First-principles data

Experiment gives B (R-3m) an electronic permittivity of 6.5 (Kramers-Kronig analysis of EELS loss function). Experiment gives B (β-B, R-3m) a refractive index of 3.2 (at 1000 nm). When B [Pnnm] is calculated with r²SCAN, the optical permittivity ε_opt is 11.2, the ionic dielectric constant ε_ion is 2.29, the refractive index n is 3.35, the birefringence magnitude is 0.873, the sub-bandgap reflectance is 0.292 and the optical polarizability is 1.29 Å³ per formula unit.